DFT results

compound  space group  system  functional  remark  result  experiment
MgAl2Se4  R-3m, #166  -  r²SCAN+rVV10  -  lowest optical vibration at Γ 39 cm⁻¹; highest vibration at Γ, with the longitudinal shift 481 cm⁻¹  -
SnS2  R-3m  temperature: 600, doping: 20  a constant relaxation time in r²SCAN with spin-orbit coupling  -  Seebeck coefficient with 10²⁰ electrons per cm³ at 600 K from the bands alone -192 μV/K; Seebeck coefficient with 10²⁰ holes per cm³ at 600 K from the bands alone 395 μV/K  -
Y4MgCo6Ge6  Im-3m, #229  -  r²SCAN  the magnetic order is undecided  largest atomic moment 1.09 μB; magnetisation 0.00 T; size of the spin polarisation at Fermi level 0.0 %; lead of parallel spins over the best other order -31 meV per magnetic atom  -
cubic Laves phase LaRu2  -  -  r²SCAN  -  energy of formation -0.10 eV per atom  -
ScZrInN  P-3m1, #164  -  r²SCAN  -  net moment 0.00 μB per atom  -
1T-ZrSe2  P-3m1  -  r²SCAN  -  electronic permittivity by r2SCAN 9.79  -
ScGeB  Cmcm, #63  -  r²SCAN  -  density 4.98 g/cm³; energy above competing phases 290 meV/atom; cohesive energy 5.15 eV/atom; states at Fermi level 0.51 per eV per atom  -
NaLi2LaAs2  P-3m1  -  r²SCAN with independent particles and G0W0's gap  -  electronic permittivity by independent particles 9.13  -
MgSn(BO3)2  R-3  -  r²SCAN+rVV10  -  static permittivity 8.0  -
ternary skutterudite Ge3Ir2S3  R-3, #148  -  r²SCAN  -  mass of the holes' large polaron 0.212 mₑ; Fröhlich coupling α of the electrons 0.83; binding of the electrons' large polaron 24.5 meV; Fröhlich coupling α of the holes 0.23; binding of the holes' large polaron 6.8 meV; mean energy of the longitudinal polar phonons 29 meV  -
TlGeCl3  R3c, #161  -  the Bethe-Salpeter equation (on r²SCAN's bands)  -  binding energy of the lowest singlet exciton by the Bethe-Salpeter equation 0.272 eV; height of the first bright exciton above the lowest singlet 0.000 meV  -
HgAl2Te4  I-4  -  HSE  -  theoretical band gap 1.93 eV  -
ThOCl  P4/nmm, #129  -  r²SCAN  -  density 8.55 g/cm³; energy above competing phases 232 meV/atom; cohesive energy 6.30 eV/atom; states at Fermi level 0.58 per eV per atom  -
ScMg3  Fm-3m, #225  -  PBEsol with the coupling to phonons  -  Sommerfeld coefficient γ 6.44 mJ/(mol K²)  -
Cs2PtH6  Fm-3m, #225  -  r²SCAN+rVV10  -  net moment 0.00 μB per atom  -
GaGeSiAs  R3m  -  r²SCAN  -  energy of formation -0.19 eV per atom  -
KLi3P  P-3m1, #164  -  r²SCAN  -  net moment 0.00 μB per atom  -
W3Pt  P63/mmc, #194  -  r²SCAN  -  depth of absorption at 30.4 nm by TDDFT 13.8 nm; depth of absorption at 58.4 nm by TDDFT 4.7 nm; reflectance at 30.4 nm by TDDFT 0.76 %; reflectance at 58.4 nm by TDDFT 38.5 %  -
CaMoO3  Pnma, #62  -  GGA-PBEsol  -  volume 11.6 Å³ per atom  volume = 11.84 Å³/atom (diffraction)
lithium metatitanate  C2/m, #12  -  r²SCAN, on the structure from HSE06, of the electrons alone, at long wavelengths  -  refractive index in r2SCAN 2.082; birefringence in r2SCAN 0.325  -
LiCoF4  Cmmm, #65  -  r²SCAN+U  -  volume 10.5 Å³ per atom  LiCoF4 (P21/c): volume = 10.61 Å³/atom (diffraction)
Cu2GaAlS4  I-4, #82  -  r²SCAN  -  energy of formation -0.84 eV per atom  -
LiMnAuTe2  P3m1, #156  -  HSE  -  theoretical least direct gap 1.20 eV  -
K2SnO3  Pnma  -  r²SCAN  -  energy of formation -1.78 eV per atom  -